DFT results

Compound, Symmetry, System, Theory, Remark, Highest phonon wavenumber at q = 0 (without LO–TO splitting) [1/cm], experiment
half-Heusler TiCoSb, F-43m, at 4 GPa, rev-vdW-DF2, without LO-TO splitting, 265, "TiCoSb (half-Heusler, F-43m) at ambient pressure: highest zone-centre phonon 264 cm⁻¹ (300 K, Raman spectroscopy)"
tetragonal HgZn, "P4/mmm, no. 123", -, DFT (LDA), without LO-TO splitting, 107, -
cuprite Cu2O, -, under biaxial strain of -1.2% in the (110) plane, DFT-r2SCAN, without LO-TO splitting, 663, "unstrained Cu2O (cuprite, Pn-3m): highest zone-centre phonon 605 cm⁻¹ (single crystal, infrared reflectance with Kramers-Kronig transformation)"
hexagonal NbCu, "P-6m2, no. 187", -, BLYP, without LO-TO splitting, 204, -
cubic ZnS, -, -, DFT-PBEsol, without LO-TO splitting, 280, highest zone-centre phonon 276.9 cm⁻¹ (inelastic neutron scattering at room temperature)
rhombohedral MgZn5S6, "R3, no. 146", -, SevenNet-0 (machine-learned potential), without LO-TO splitting, 321, -
YGa4N5, C2/m, -, DFT-PBEsol, without LO-TO splitting, 669, -
LaZn2, P6/mmm, +2.25% shear strain between [1-100] and [0001], PET-OMat-S (machine-learned potential), without LO-TO splitting, 160, -
AuScBr4, C2/m, -, PET-OMat-S+D3(BJ) (machine-learned potential), without LO-TO splitting, 263, -
hexagonal CuSi3, "P-6m2, no. 187", -, DFT-PBE, without LO-TO splitting, 233, -
monoclinic Al7P3As4, "C2, no. 5", -, SevenNet-l3i5 (machine-learned potential), without LO-TO splitting, 412, -
HfPdSi2, Pmc21, -, PET-OMat-S (machine-learned potential), without LO-TO splitting, 407, -
Mg2CoZnO4, P4mm, -, MACE-MPA-0 (machine-learned potential), not the ground state; without LO-TO splitting, 494, -
rhombohedral AlIn2GaO6, "R3, no. 146", -, MACE-MPA-0 (machine-learned potential), without LO-TO splitting, 629, -
trigonal Hg3Mg3SeTe5, "P3m1, no. 156", -, PET-OMat-S (machine-learned potential), without LO-TO splitting, 253, -
rhombohedral Zn7S4Se3, "R3m, no. 160", -, optB88-vdW, without LO-TO splitting, 334, -
rhombohedral ZnTiCO, "R3m, no. 160", under biaxial strain of +1.5% in the (10-10) plane, DFT-PBE, without LO-TO splitting, 723, -
tetragonal Li6S2ClI, "P4/mmm, no. 123", -, DFT-PBE, without LO-TO splitting, 580, -
hexagonal TaCr2, "P63/mmc, no. 194", at 5 GPa, DFT-PBEsol, without LO-TO splitting, 410, -
trigonal WMo2, "P-3m1, no. 164", "ε_[0001] = -1.5%, uniaxial", PET-OMat-S (machine-learned potential), without LO-TO splitting, 233, -
RuAl2, I4/mmm, -1.5% uniaxial strain along [100], DFT-PBE, without LO-TO splitting, 439, -
rhombohedral SiGe, "R-3m, no. 166", "+1% equibiaxial strain in (0001), other strain components zero", GFN1-xTB (tight binding), without LO-TO splitting, 379, "Si0.5Ge0.5 (diamond-type random alloy, Fd-3m): highest zone-centre phonon 490 cm⁻¹ (film, 300 K, Raman scattering)"
monoclinic Tl2Ge2Br3I3, "Cm, no. 8", -, PET-OMat-S (machine-learned potential), without LO-TO splitting, 206, -
anatase TiO2, "I41/amd, no. 141", "-3% equibiaxial strain in (100), other strain components zero", DFT-r2SCAN, without LO-TO splitting, 716, "unstrained TiO2 (anatase, I41/amd): highest zone-centre phonon 639 cm⁻¹ (powder, Raman)"
orthorhombic Zr2NTe, "Pmm2, no. 25", -, DFT-PBE, without LO-TO splitting, 343, -
rhombohedral MoSTe, "R3m, no. 160", "+2.4% equibiaxial strain in (0001), other strain components zero", vdW-DF-cx, without LO-TO splitting, 396, -
hexagonal SnMoS2Se2, "P-6m2, no. 187", -, DFT (LDA), without LO-TO splitting, 363, -
rhombohedral ScAlO3, "R3c, no. 161", "ε_[0001] = -3.6%, uniaxial", DFT-PBEsol, without LO-TO splitting, 726, -
hcp Re, -, -, DFT-PBE, without LO-TO splitting, 115, -
monoclinic BaSbCl, "Cc, no. 9", -, SevenNet-0+D3(BJ) (machine-learned potential), doubtful: it relaxed to a cell whose proportions differ from the given one's by over 8%; without LO-TO splitting, 174, -
cubic Hg4SeTe3, "P-43m, no. 215", -, DFT-r2SCAN, without LO-TO splitting, 145, -
beta-MoSi2, -, "+3.6% equibiaxial strain in (0001), other strain components zero", PET-OMAD-S (machine-learned potential), without LO-TO splitting, 380, unstrained MoSi2 (I4/mmm): highest zone-centre phonon 440 cm⁻¹ (Raman scattering)